{"compound": "MgZn4O5", "space_group": "R-3m", "method": "GGA-PBE", "formation energy per atom [eV atom⁻¹]": -1.58}
{"compound": "rock-salt SrO", "space_group": "Fm3̄m, No. 225", "system": "under an applied pressure of 20 GPa", "method": "GGA-PBE", "atomic volume [A^3/atom]": 15.0, "measured": "SrO (Fm-3m) at ambient pressure: volume 17.19 Å³/atom (298 K, diffraction)"}
{"compound": "ThCr2Si2-type BaRh2As2", "space_group": "I4/mmm", "method": "GGA-PBEsol", "density [g/cm3]": 7.838, "average nearest-neighbor distance [Å]": 2.634, "lattice parameter along the a axis [Å]": 4.036, "cell length c [Å]": 12.82, "average Rh-site bond length (4 nearest neighbors) [Å]": 2.446, "measured": "a = 4.053, c = 12.77 Å (tetragonal ThCr2Si2 type, single crystal X-ray diffraction)"}
{"compound": "AlGa₂N₂As", "space_group": "P3m1, No. 156", "method": "PBEsol+SOC", "average DOS within approximately ±0.4 eV of the Fermi level [states/eV per atom]": 0.160}
{"compound": "CaMnSe2", "space_group": "I41/amd", "method": "HSE", "net spin moment [Bohr magnetons per atom]": 0.00}
{"compound": "NbSiC₂", "space_group": "P6₃mc, No. 186", "system": "ε_[112̄0] = -0.8%, uniaxial", "method": "PET-OMat-S (machine-learned potential)", "E_strained − E_unstrained [meV per atom]": 0.616, "tension-positive uniaxial stress [GPa]": -2.076}
{"compound": "HfSrSb₂Te₂", "space_group": "P4mm, No. 99", "method": "GGA-PBEsol", "softest optical mode frequency at q = 0 (negative if unstable) [cm⁻¹]": 51.16}
{"compound": "FeLiO₂", "space_group": "P6₃mc, No. 186", "system": "+0.75% (0001) biaxial strain", "method": "rigid-ion Morse (force field)", "remark": "not the ground state", "E_strained − E_unstrained [meV per atom]": 1.291, "average of the two in-plane principal stresses (tension taken as positive) [GPa]": 3.179}
{"compound": "TlCl", "space_group": "Cmcm, No. 63", "system": "-0.5% (100) biaxial strain", "method": "GGA-PBEsol", "longest Tl bond length in the first coordination shell [Å]": 3.644, "perpendicular strain ε⊥ along the (100) normal [%]": 0.524}
{"compound": "GeSiN2O", "space_group": "P21", "system": "+1.5% biaxial strain in the (100) plane, other dimensions held", "method": "GGA-PBE", "hole conductivity effective mass (directional harmonic mean) [m_0]": 5.186, "E_strained − E_unstrained [meV per atom]": 4.295, "average of the two in-plane principal stresses (tension taken as positive) [GPa]": 3.792}
{"compound": "Ga₃InP₄", "space_group": "Cm, No. 8", "method": "GGA-PBEsol", "atomic volume [A^3/atom]": 21.3}
{"compound": "Pb2TiSnO6", "space_group": "P4/mmm", "method": "SCAN", "remark": "doubtful", "hole conductivity effective mass (directional harmonic mean) [m_0]": 1.422}
{"compound": "Sn₂NiCo", "space_group": "Pmm2, No. 25", "method": "MACE-MPA-0 (machine-learned potential)", "remark": "doubtful: it relaxed to a cell whose proportions differ from the given one's by over 8%", "atomic volume [A^3/atom]": 16.9}
{"compound": "Sn₂GeSiO₈", "space_group": "Cmmm, No. 65", "method": "GGA-PBE", "calculated minimum vertical band gap [eV]": 1.095}
{"compound": "Ca₂F₃Cl", "space_group": "R3m, No. 160", "system": "under an applied pressure of 2 GPa", "method": "HSE06@PBE", "calculated E_gap [eV]": 7.51}
{"compound": "SnGeSi2O8", "space_group": "P1", "system": "+1% biaxial strain in the (001) plane, other dimensions held", "method": "DFT-LDA", "average electron effective mass [m_0]": 0.56}
{"compound": "Zn₃MgTe₄", "space_group": "Amm2, No. 38", "system": "+1.5% biaxial strain in (001), no Poisson relaxation", "method": "GGA-PBEsol", "calculated E_gap [eV]": 1.11, "measured": "unstrained Zn3MgTe4 (alloy, F-43m): band gap 2.4 eV (UV-vis-NIR transmittance)"}
{"compound": "Hf4Sn2SiGeO16", "space_group": "Pmmm", "system": "+1% uniaxial strain along [010]", "method": "PET-OMat-S (machine-learned potential)", "E_strained − E_unstrained [meV per atom]": 1.064, "tension-positive uniaxial stress [GPa]": 2.950}
{"compound": "Nb₂O₅", "space_group": "Pmm2, No. 25", "method": "GGA-PBE", "atomic volume [A^3/atom]": 12.7, "measured": "Nb2O5 (C2/c): volume 11.91 Å³/atom (diffraction)"}
{"compound": "MnTe", "space_group": "Fm3̄m, No. 225", "system": "ferromagnetic order", "method": "TPSS", "remark": "doubtful: it includes the strain energy of another functional's geometry", "formation energy per atom [eV atom⁻¹]": -0.04, "measured": "MnTe (P63/mmc): formation enthalpy -26.6 kcal/mol (298 K, calorimetry)"}
{"compound": "Ti₂TaBa₃O₉", "space_group": "P4/mmm, No. 123", "method": "LAK", "remark": "doubtful: it includes the strain energy of another functional's geometry", "formation energy per atom [eV atom⁻¹]": -3.41}
{"compound": "EuGeN₂", "space_group": "P3m1, No. 156", "system": "-2% (0001) biaxial strain", "method": "GGA-PBEsol", "remark": "doubtful", "average DOS within approximately ±0.2 eV of the Fermi level [states/eV per atom]": 0.706, "near-EF spin polarization [%]": 88.75}
{"compound": "MoZrN₂", "space_group": "P3̄m1, No. 164", "system": "+1.5% (0001) biaxial strain", "method": "GGA-PBE", "atomic volume [A^3/atom]": 11.4}
{"compound": "MoS2", "system": "sheet", "method": "GGA-PBEsol", "electron affinity (EA) [eV]": 4.08}